Calculated properties

Mg<sub>2</sub>S<sub>3</sub>Zn (No. 9) / r²SCAN / largest Pockels coefficient: 0.71 pm/V / largest n3r: 6.21 pm/V / largest n3r over the permittivity along the field: 0.88 pm/V
Sr3GeSe4 (Pmm2) / r2SCAN and r2SCAN+rVV10 / largest Pockels coefficient: 80.6 pm/V / largest n3r: 1445 pm/V / largest n3r over the permittivity along the field: 42.5 pm/V
BeTe<sub>4</sub>Zn<sub>3</sub> (No. 121) / r2SCAN and r2SCAN+rVV10 / largest Pockels coefficient: 2.94 pm/V / largest n3r: 61.9 pm/V / largest n3r over the permittivity along the field: 6.27 pm/V
Ba2TiGe2O8 (P4bm) / r²SCAN / largest Pockels coefficient: 6.13 pm/V / largest n3r: 36.1 pm/V / largest n3r over the permittivity along the field: 2.05 pm/V
MoS<sub>2</sub>Se<sub>4</sub>W<sub>2</sub> (No. 156) / r2SCAN and r2SCAN+rVV10 / largest Pockels coefficient: 0.60 pm/V / largest n3r: 22.7 pm/V / largest n3r over the permittivity along the field: 1.88 pm/V
Al<sub>5</sub>C<sub>3</sub>N (No. 194) / r²SCAN / largest Pockels coefficient: 0.00 pm/V / largest n3r: 0.00 pm/V / largest n3r over the permittivity along the field: 0.00 pm/V
Al<sub>2</sub>Cu<sub>2</sub>SeTe<sub>3</sub> (No. 5) / r2SCAN and r2SCAN+rVV10 / largest Pockels coefficient: 2.51 pm/V / largest n3r: 59.1 pm/V / largest n3r over the permittivity along the field: 5.96 pm/V
sillenite-type Bi<sub>12</sub>O<sub>20</sub>Si / r²SCAN / largest Pockels coefficient: 3.89 pm/V / largest n3r: 52.2 pm/V / largest n3r over the permittivity along the field: 1.25 pm/V / refractive index: 2.376; vs experiment: refractive index = 2.54
Ag<sub>2</sub>InS<sub>4</sub>Sc (No. 82) / r²SCAN / largest Pockels coefficient: 6.81 pm/V / largest n3r: 100 pm/V / largest n3r over the permittivity along the field: 11.0 pm/V
As<sub>2</sub>Mg<sub>2</sub>Zn (No. 156) / r²SCAN / largest Pockels coefficient: 1.34 pm/V / largest n3r: 49.9 pm/V / largest n3r over the permittivity along the field: 1.85 pm/V
AlLi<sub>3</sub>O<sub>5</sub>Si (No. 33) / r²SCAN / largest Pockels coefficient: 1.98 pm/V / largest n3r: 8.47 pm/V / largest n3r over the permittivity along the field: 1.26 pm/V
BeCd<sub>3</sub>O<sub>4</sub> (No. 31) / r²SCAN / largest Pockels coefficient: 3.95 pm/V / largest n3r: 43.5 pm/V / largest n3r over the permittivity along the field: 4.03 pm/V
Na<sub>6</sub>S<sub>4</sub>Zn (No. 186) / r²SCAN / largest Pockels coefficient: 3.05 pm/V / largest n3r: 21.2 pm/V / largest n3r over the permittivity along the field: 2.60 pm/V
AlB<sub>4</sub>BiGa<sub>2</sub>O<sub>12</sub> (No. 5) / r²SCAN / largest Pockels coefficient: 1.42 pm/V / largest n3r: 10.4 pm/V / largest n3r over the permittivity along the field: 0.87 pm/V
Bi<sub>4</sub>MgO<sub>8</sub> (No. 1) / r²SCAN / largest Pockels coefficient: 13.8 pm/V / largest n3r: 230 pm/V / largest n3r over the permittivity along the field: 9.86 pm/V
CaO<sub>12</sub>Pd<sub>2</sub>Sr<sub>7</sub> (No. 155) / r²SCAN / largest Pockels coefficient: 0.59 pm/V / largest n3r: 5.56 pm/V / largest n3r over the permittivity along the field: 0.40 pm/V